Computed values

formula; symmetry; case; observed; method; result
Co3Pt; Pmmn; -; -; DFT-PBEsol; "lattice constant a 4.093 Å; lattice constant b 5.125 Å; lattice constant c 4.444 Å; density 13.25 g/cm³; mean distance to the nearest neighbour 2.490 Å; mean distance from Co to its 12 nearest neighbours 2.542 Å"
CoB; Pnma; -; a = 5.25, b = 3.042, c = 3.956 Å (powder X-ray diffraction, on the paper's own axes), density = 7.323 g/cm³ (X-ray); DFT-PBEsol; "lattice constant a 5.078 Å; lattice constant b 3.051 Å; lattice constant c 3.882 Å; density 7.703 g/cm³; mean distance to the nearest neighbour 1.952 Å; mean distance from Co to its 7 nearest neighbours 2.090 Å"
NbSeTe; -; 2D sheet; -; r2SCAN+D3(BJ); "lattice constant a 3.580 Å; mean distance to the nearest neighbour 2.666 Å; height between the outermost atoms 3.471 Å"
Ta2Pd; I4/mcm; -; -; DFT (r2SCAN); "lattice constant a 6.398 Å; lattice constant c 5.084 Å; density 14.95 g/cm³; mean distance to the nearest neighbour 2.672 Å; mean distance from Ta to its 15 nearest neighbours 3.097 Å"
TiSe2; R-3m; -; TiSe2 (hexagonal, P-3m1): density = 5.26 g/cm³; r2SCAN+rVV10; "lattice constant a 3.544 Å; lattice constant c 37.09 Å; density 5.081 g/cm³; mean distance to the nearest neighbour 2.551 Å; mean distance from Se to its 3 nearest neighbours 2.552 Å"
SrAgIn2Sn; I4mm; -; -; DFT (r2SCAN); "lattice constant a 4.655 Å; lattice constant c 12.48 Å; density 6.677 g/cm³; mean distance to the nearest neighbour 2.925 Å; mean distance from Ag to its 5 nearest neighbours 2.800 Å"
K2RuI6; Fm-3m; -; -; DFT-PBEsol; "lattice constant a 10.93 Å; density 4.782 g/cm³; mean distance to the nearest neighbour 2.935 Å; mean distance from K to its 12 nearest neighbours 3.866 Å"
NbS2; R-3m; -; NbS2 (rhombohedral, R3m): density = 4.4 g/cm³ (298 K); r2SCAN+D3(BJ); "lattice constant a 3.366 Å; lattice constant c 18.07 Å; density 4.412 g/cm³; mean distance to the nearest neighbour 2.471 Å; mean distance from S to its 3 nearest neighbours 2.471 Å"